Simulation summary

compound & symmetry & case & method & remark & result & experiment \\
\hline
Co2As2O7 & P1 & - & PBEsol & not the ground state & largest spin moment on one atom 2.529 μB & - \\
monoclinic Ag2O3S (0 0 1) & P2_1/c, #14 & thickness t = 9.4 Å & r2SCAN & - & electron affinity 3.29 eV & - \\
tetragonal AuPtTi & I4mm, #107 & - & PET-MAD-S 1.6 (machine-learned potential) & - & lowest optical phonon at the zone centre (negative if imaginary) 102.7 cm⁻¹ & - \\
cubic AsPdS (0 0 1) & P2_13, #198 & thickness t = 5.9 Å & r2SCAN+SOC & - & work function 5.17 eV & - \\
cubic BHfRh3 & Pm-3m, #221 & scandium on the hafnium site, 1 out of 7 & r2SCAN-L & doubtful: it includes the strain energy of another functional's geometry & substitution energy -0.20 eV & - \\
monoclinic Ag4Au4GaSn & C2, #5 & - & HSEsol & - & density of states within about 0.4 eV of the Fermi level 0.234 states/eV per atom; energy of mixing from Au2Ag2Ga and Au2Ag2Sn in the C2/c structure 6.875 meV/atom & - \\
monoclinic Ga2PtRh3 & P2/m, #10 & neutral oxygen interstitial, cell size N_atoms = 24 & r2SCAN & - & density of states within about 0.4 eV of the Fermi level 0.644 states/eV per atom & - \\
Rb2PdF6 & Fm-3m & (111) surface, 14.8 Å film & PBEsol & - & electron affinity 4.60 eV & - \\
monoclinic CsTe2Ti & C2/c, #15 & - & r2SCAN+SOC & doubtful & hole mass (harmonic mean over directions) 4.303 m_e & - \\
orthorhombic Cd5STe5Zn & Pmm2, #25 & neutral cadmium vacancy (site 2 of 5), cell size N_atoms = 24 & r2SCAN+rVV10 & doubtful & net spin moment of the cell 0.442 μB; largest spin moment on one atom 0.055 μB & - \\
monoclinic HgO & C2/c, #15 & copper on the mercury site, 1 out of 18 & r2SCANh & - & theoretical widest gap near the Fermi level 1.813 eV; theoretical gap between filled and empty levels 1.813 eV; net spin moment of the cell 1 μB; largest spin moment on one atom 0.689 μB & undoped HgO (Pnma): band gap 2.19 eV (powder, photoconductivity) \\
orthorhombic LiO (0 1 0) & Pnma, #62 & thickness t = 9.8 Å & HSE12s & - & theoretical band gap 4.69 eV & bulk LiO (P63/mmc): optical gap 3.0 eV (powder, 295 K, UV/Vis diffuse reflectance) \\
tetragonal CoGaRuV (1 1 0) & P4mm, #99 & thickness t = 6.3 Å & r2SCAN & doubtful & net moment 0.08 μB per atom & - \\
monoclinic GaInSSe & P2/m, #10 & - & HSE06 & - & theoretical band gap 2.06 eV & - \\
Mn4Ru4Rh4Si3Ge & P-43m & - & PET-OMat-S (machine-learned potential) & - & volume 13.3 Å³ per atom & - \\
rhombohedral BiInTe2 (11-20) & R3m, #160 & thickness t = 6.6 Å & LDA & - & electron affinity 4.15 eV & - \\